DFT results

Compound & Space group & System & Theory & Remark & Theoretical Eg (direct) [eV] & measured \\
\hline
Y2O3 & Pccn & (010) surface, 6.1 Å film & PBE0@PBE & - & 5.059 & bulk Y2O3 (cubic bixbyite, Ia-3): optical gap 5.71 eV (powder, diffuse reflectance) \\
Sn₂SSe & Amm2 & - & HSE06@PBE & doubtful: the k-points may have missed a band edge, or a crossing of bands & 1.284 & - \\
CsBSe3 & P21/c & (001) surface, 12.2 Å film & PBE+D3(BJ) & - & 1.615 & - \\
cinnabar HgTe(10-10) surface & P3₁21 & film thickness 14.3 Å & HSE06@PBE & - & 0.824 & bulk HgTe (zincblende, F-43m): band gap 0.0 eV (298 K, zero-gap, direct) \\
ZnGa2S4 & I-42m & (101) surface, 14.0 Å film & HSE06@PBE & - & 3.085 & - \\
Bi₂Mg₂Sr(11-20) surface & P-3m1 & film thickness 7.3 Å & GGA-PBE & - & 0.489 & - \\
GeSSe & P3m1 & sheet, 1 layer & SCAN & - & 0.911 & - \\
PtHfS₂Se₂(1 1 0) surface & Imm2 & film thickness 5.3 Å & BLYP & - & 0.314 & - \\